Simulation summary

CaTaN2 in R-3m, no. 166 by r²SCAN => average volume per atom 12.0 A^3/atom
Sc2InS in R-3m by r²SCAN => average volume per atom 20.9 A^3/atom
Rb2TiSi3O9 in P6_3/m, no. 176 by HSE06 => average volume per atom 13.8 A^3/atom; vs experiment: volume 13.65 Å³/atom (diffraction)
KCo2As2 in I4/mmm by r2SCAN+rVV10 => average volume per atom 18.7 A^3/atom
orthorhombic calcium metagermanate perovskite by r²SCAN => average volume per atom 10.4 A^3/atom; vs experiment: volume 10.32 Å³/atom (diffraction)
α-PbO2-type tin dioxide in Pbcn, no. 60 by r2SCAN+rVV10 => average volume per atom 11.8 A^3/atom; vs experiment: SnO2 (P42/mnm): volume 11.91 Å³/atom (diffraction)
GaAlTe3 in Cc, no. 9 by r²SCAN => average volume per atom 32.4 A^3/atom
NaSrInWO6 in F-43m, no. 216 by HSE06 => average volume per atom 13.0 A^3/atom